Calculated properties

When Li4AgNI2 in No. 71 is calculated with HSE06 hybrid DFT, the formation enthalpy is -0.77 eV/atom.

We ran HSE06 hybrid DFT on CaRh2GaGe in No. 107 and found that its formation enthalpy is -0.91 eV/atom.

When Zn3Se2Te in Imm2 is calculated with HSE06 hybrid DFT, the formation enthalpy is -0.77 eV/atom.

When HfSn2SiO8 in No. 119 is calculated with AM05 (remark: doubtful: it includes the strain energy of another functional's geometry), the formation enthalpy is -2.14 eV/atom.

Experiment gives Cu2ZnSnS4 (I-4) a formation enthalpy of -468 kJ/mol (at 298 K, by reaction calorimetry from simple sulphides). We ran r2SCAN meta-GGA on stannite-type Cu2ZnSnS4 and found that its formation enthalpy is -0.59 eV/atom.

When Hf2Zr2C in No. 123 is calculated with BEEF-vdW, the formation enthalpy is -0.28 eV/atom.

We ran SCAN+rVV10 on Cd5MgS4Se2 in P-3m1 (remark: doubtful: it includes the strain energy of another functional's geometry) and found that its formation enthalpy is -0.83 eV/atom.

When ordered Mg0.5Zn0.5Se in No. 156 is calculated with LAK, the formation enthalpy is -1.15 eV/atom.

We ran PBEsol+D3(BJ) on AgHg2BSe3S in Pmn21 (remark: doubtful: it includes the strain energy of another functional's geometry) and found that its formation enthalpy is -0.15 eV/atom.

We ran RPA@r2SCAN on ordered Mg0.5Cd0.5O in No. 160 and found that its formation enthalpy is -2.01 eV/atom.

When Y2CuGa in No. 123 is calculated with MS2, the formation enthalpy is -0.44 eV/atom.

We ran HSE06 hybrid DFT on SnGeTe3 in No. 162 (remark: doubtful: it includes the strain energy of another functional's geometry) and found that its formation enthalpy is -0.15 eV/atom.